Computed values

LiEuPSe4 (space group Ama2) | HSE06 | formation energy -1.03 eV per atom
chalcopyrite CdSiP2 | RPBE | theoretical least direct gap 1.55 eV; vs experiment: smallest direct gap 2.65 eV (298 K)
ZrGeTe4 (space group Cmc21) | B3LYP (remark: it relaxed far from the starting structure) | theoretical band gap 1.76 eV; vs experiment: band gap 0.5 eV (photoresponse onset)
Pd2Ga (space group Pnma) | r2SCAN+rVV10 | formation energy -0.66 eV per atom; vs experiment: formation enthalpy -193 kJ/mol (give or take 0.021, by high-temperature direct synthesis calorimetry)